Calculated properties

With WC, we obtain for Mg<sub>4</sub>PtPd<sub>2</sub>Ag [R-3m] a density of states N(E) averaged over approximately E<sub>F</sub> ± 0.2 eV of 0.363 states/eV per atom. With HSE06, we obtain for ScAgLiAl [F-43m] a ΔH<sub>f</sub> of -0.37 eV atom⁻¹. With PBEsol, we obtain for Sc<sub>4</sub>RhCu<sub>2</sub>Pb [R-3m] an average volume per atom of 18.2 A^3/atom. With r²SCAN, we obtain for CoAg<sub>2</sub>CuIn<sub>2</sub> [P3m1] a unit cell dimension a of 4.558 Å, a c lattice constant of 5.626 Å, a ρ of 9.316 g/cm3 and an average nearest-neighbour interatomic distance of 2.752 Å. Calculations on Na2CdSiSeS3 [Cmc21] with PET-OMat-S (machine-learned potential) yield a shear sound speed (polycrystalline) of 1.835 km s⁻¹ and a Debye temperature (elastic) of 216.2 K. Calculations on In2Al3N5 [C2/m] (+2% biaxial strain in the (001) plane) with PBEsol yield an effective mass of electrons of 0.31 m0. Calculations on Ti<sub>3</sub>Cu<sub>7</sub> [C2/m] with MACE-MPA-0 (machine-learned potential) (remark: without LO-TO splitting) yield a top zone-centre optical mode of 256 cm⁻¹. With r2SCAN+D3(BJ), we obtain for NbSn<sub>2</sub>S<sub>4</sub>Se<sub>2</sub> [P3m1] an average volume per atom of 23.1 A^3/atom. Calculations on Sb<sub>6</sub>MoO<sub>12</sub> [R-3] with r²SCAN yield a C33 of 94.17 GPa, a C44 of 14.26 GPa, a Poisson's ratio (Hill) of 0.257, a longitudinal sound velocity v<sub>l</sub> (polycrystalline) of 2.739 km s⁻¹, a shear sound speed (polycrystalline) of 1.567 km s⁻¹ and a Debye temperature (elastic) of 204.4 K. Calculations on Ti2Nb2Ge3 [R-3m] with r²SCAN yield a unit cell dimension a of 3.952 Å, a c lattice constant of 28.02 Å, a ρ of 6.567 g/cm3 and an average nearest-neighbour interatomic distance of 2.584 Å. Calculations on Fe3PtNi2 [Pmma] with HSE06 yield a net spin moment of 1.84 μB/atom. Calculations on Zr<sub>6</sub>GeBi<sub>2</sub> [P-62c] with MACE-MPA-0 (machine-learned potential) yield an average volume per atom of 22.6 A^3/atom. With mBEEF, we obtain for V<sub>2</sub>CoNiSi<sub>2</sub> [P-4m2] (remark: doubtful) a net spin moment of 0.17 μB/atom. With LDA, we obtain for FePtNi<sub>2</sub> [P4/mmm] a net spin moment of 1.14 μB/atom. Experimentally, unstrained C4H3N3 (Pc) has a volume of 10.74 Å³/atom (158 K, diffraction). With rVV10, we obtain for C4H3N3 [Pc] (+4.5% uniaxial strain along [001]) an average volume per atom of 10.6 A^3/atom. With SevenNet-l3i5 (machine-learned potential), we obtain for Hf<sub>2</sub>Ag<sub>2</sub>ZnF<sub>14</sub> [C2/m] (remark: without LO-TO splitting) a top zone-centre optical mode of 595 cm⁻¹. Calculations on ZrCd<sub>2</sub>Sb [I-4m2] (same cell size and shape as ZrZn<sub>2</sub>Sb) with PBEsol yield a density of states N(E) averaged over approximately E<sub>F</sub> ± 0.2 eV of 0.360 states/eV per atom, an average Fermi velocity of 5.235 10⁵ m/s, a VRH shear modulus G of 79.86 GPa, an E<sub>Hill</sub> of 209.9 GPa, a C11 of 266.1 GPa and a C12 of 204.7 GPa. Calculations on Cu<sub>4</sub>MnTe<sub>4</sub> [I-42m] with r²SCAN yield a unit cell dimension a of 5.923 Å, a c lattice constant of 12.00 Å, a ρ of 6.467 g/cm3 and an average nearest-neighbour interatomic distance of 2.572 Å. Calculations on Sc<sub>3</sub>Au<sub>2</sub>Hg [P4/mmm] with PET-OMat-S (machine-learned potential) yield a VRH shear modulus G of 34.06 GPa, an E<sub>Hill</sub> of 90.69 GPa, a C11 of 123.2 GPa, a C12 of 75.04 GPa, a C13 of 73.68 GPa and a C33 of 116.7 GPa. With BLYP, we obtain for Ag4CuNiSn2 [Pm] (+1% uniaxial strain along [100]) (remark: doubtful: it relaxed to a cell whose proportions differ from the given one's by over 8%) an average volume per atom of 19.5 A^3/atom. With r²SCAN, we obtain for Mg2CoAl [P63/mmc] a ρ of 3.380 g/cm3, an average nearest-neighbour interatomic distance of 2.620 Å, a unit cell dimension a of 4.214 Å, a c lattice constant of 8.596 Å and an average nearest-neighbor distance at the 11-coordinate Co site of 2.726 Å. With PBEsol, we obtain for Ti2Rh4NiPd [Cmmm] a unit cell dimension a of 7.367 Å, a b-axis length of 7.669 Å, a c lattice constant of 3.808 Å, a ρ of 10.38 g/cm3 and an average nearest-neighbour interatomic distance of 2.611 Å. Calculations on LiHfIrGe [F-43m] with PBEsol yield an average volume per atom of 14.8 A^3/atom. As measured, BeSiN2 (Pna21) has a volume of 8.36 Å³/atom (diffraction). Calculations on chalcopyrite BeSiN2 [I-42d] with r²SCAN yield an average volume per atom of 8.3 A^3/atom. Calculations on SrCaCo<sub>4</sub>As<sub>4</sub> [I422] with r2SCAN+rVV10 yield a ΔH<sub>f</sub> of -0.30 eV atom⁻¹. When PdTe2 (P-3m1) is measured, the volume is 23.90 Å³/atom (113 K, diffraction). With MACE-MPA-0 (machine-learned potential), we obtain for 1T-palladium ditelluride an average volume per atom of 25.4 A^3/atom. With PBEsol, we obtain for In2Se [C2/m] (-1.2% biaxial strain in the (100) plane) a d<sub>max</sub> from Se to its first coordination shell of 2.891 Å and a strain perpendicular to the (100) plane of 1.882 %. With LDA, we obtain for HfSnS2Te2 [Imma] (+2.4% biaxial strain in the (001) plane) a density of states N(E) averaged over approximately E<sub>F</sub> ± 0.4 eV of 0.388 states/eV per atom. Calculations on Sc<sub>2</sub>NiB<sub>4</sub> [Ibam] with SevenNet-l3i5 (machine-learned potential) (remark: without LO-TO splitting) yield a top zone-centre optical mode of 1197 cm⁻¹. Calculations on BaYAlO<sub>4</sub> [Imma] with HSE06 yield an average volume per atom of 14.6 A^3/atom. Calculations on ScAg3As2O8 [C2/m] (+1.6% biaxial strain in the (100) plane) with r²SCAN (remark: doubtful) yield a direction-averaged hole mass m<sub>h</sub> (harmonic mean) of 3.640 m0. Calculations on a two-dimensional crystal of SnS (stannous sulfide) with PBEsol yield an E<sub>vac</sub> − E<sub>VBM</sub> of 4.46 eV.